At the HSE06 with spin-orbit coupling level, CuCdAlS3 (space group Cm) shows an excess of the least direct gap over the band gap by HSE06 with spin-orbit coupling of 0.00 eV and a narrowing of HSE06's band gap by spin-orbit coupling of 0.00 eV.
At the TASK level, Cu2SiS3 (space group P2_1/c, No. 14) shows a calculated excess of the least direct gap over the band gap in TASK of 0.18 eV.
When NaCrSi2O6 (C2/c) is measured, the bulk modulus is 127.5 GPa (single crystal, single-crystal X-ray P-V data to 9.28 GPa). At the r2SCAN+U level, ureyite (NaCrSi2O6) shows a bulk modulus of 133 GPa.
At the r²SCAN level, MnSc2Se2S2 (space group Imma, No. 74) shows a net moment of 0.00 μB per atom.
At the r²SCAN level, magnesium platinum silicide (Mg2PtSi) (space group P6_3/mmc, No. 194) shows a shear modulus of 68 GPa and a Young's modulus of 169 GPa.
According to r²SCAN, sodium uranium oxide (Na2UO4) (space group Pccn, No. 56) has a shear modulus of 33 GPa and a Young's modulus of 84 GPa.
At the r2SCAN+U+rVV10 level, copper iron oxide (CuFeO3) (space group R-3, No. 148) shows a volume of 9.7 Å³ per atom.
According to HSE, barium magnesium antimonide (BaMg2Sb2) (space group P-3m1, No. 164) has a calculated least direct gap of 2.14 eV and a calculated band gap with spin-orbit coupling of 1.14 eV.